Rb2Na3TlO4 [P21/m, no. 11]
functional: r2SCAN meta-GGA
remark: the crystal is unstable
ΔE for O2 release: 3.92 eV per molecule

C8N4S6 [P-1, no. 2]
functional: r²SCAN+D4
net magnetic moment μ: 0.00 μB per atom

NaNiBO3 [P213, no. 198]
functional: r²SCAN+U, Reuss's bound at 300 K
Reuss bound on the bulk modulus at T = 300 K calculated with r²SCAN+U: 60.9 GPa

BaHgS2 [Pmc21]
functional: r2SCAN meta-GGA
volumetric mass density: 5.87 g/cc
decomposition energy (negative if stable): -31 meV per atom
cohesive energy: 3.49 eV atom⁻¹
observed: density = 5.92 g/cm³ (measured density)

half-Heusler ZrPtPb
functional: r2SCAN meta-GGA
volumetric mass density: 12.13 g/cc
decomposition energy (negative if stable): -75 meV per atom
cohesive energy: 5.60 eV atom⁻¹

Mn3O2F4 [P42/mnm]
functional: r²SCAN+U
net magnetic moment μ: 0.00 μB per atom

Mn5RuO8 [C2/m, no. 12]
functional: r2SCAN meta-GGA
calculated E_gap: 0.37 eV

Hg2SnF6 [C2/m, no. 12]
functional: HSE06 hybrid DFT
calculated E_gap: 3.93 eV

FeCrRh2O6 [R3, no. 146]
functional: r²SCAN+U
volumetric mass density: 6.62 g/cc
decomposition energy (negative if stable): 5 meV per atom

NaCuTe [F-43m, no. 216]
functional: HSE06 hybrid DFT
calculated smallest direct gap: 1.61 eV

K3BAs2 [C2/c, no. 15]
functional: DFT (PBE)
formation enthalpy: -0.36 eV atom⁻¹

HfOS [P63mc, no. 186]
functional: r²SCAN+rVV10
volume per atom: 15.6 Å³/atom

Ac2TeI2 [R-3m]
functional: r²SCAN+rVV10
formation enthalpy: -1.68 eV atom⁻¹

Na2W5O15 [I4mm], no spin
functional: r2SCAN meta-GGA
formation enthalpy: -2.24 eV atom⁻¹

Na3AuF4 [P-3m1, no. 164]
functional: HSE06 hybrid DFT
calculated smallest direct gap: 4.33 eV
volumetric mass density: 5.05 g/cc
decomposition energy (negative if stable): 25 meV per atom

MnSnO4 [Cmmm, no. 65]
functional: r²SCAN+U
maximum magnetic moment on an individual atom: 2.65 μB
magnetization: 0.00 T
energy by which FM order is favored over the best competing order: -3.6 meV per magnetic atom

MnTa2O5F2 [I-4m2, no. 119]
functional: r²SCAN+U
volumetric mass density: 6.35 g/cc

Bi3IrBr2 [Cmcm, no. 63]
functional: DFT (PBE)
volumetric mass density: 8.24 g/cc
decomposition energy (negative if stable): 14 meV per atom
cohesive energy: 3.29 eV atom⁻¹
N(EF): 0.42 per eV per atom

LiMgN [Pnma]
functional: diffusion Monte Carlo on cohesion (with LDA's fixed nodes, against r²SCAN+rVV10)
DMC correction to the cohesive energy: -0.11 eV atom⁻¹

K3Mo2Cl9 [R3, no. 146]
functional: r²SCAN+U+rVV10
volumetric mass density: 2.83 g/cc
decomposition energy (negative if stable): 24 meV per atom

K2Co(CO3)2 [P-1, no. 2]
functional: r²SCAN+rVV10
maximum magnetic moment on an individual atom: 2.57 μB
magnetization: 0.00 T

alpha-PdCl2
functional: r²SCAN+rVV10
volume per atom: 22.4 Å³/atom
observed: volume = 23.33 Å³/atom (diffraction)

LaAlCrS4 [I-4, no. 82]
functional: r²SCAN+rVV10
volume per atom: 22.2 Å³/atom

LaCoO3 [P-1]
functional: r²SCAN+U
volume per atom: 11.5 Å³/atom
observed: LaCoO3 (Pm-3m): volume = 11.15 Å³/atom (diffraction)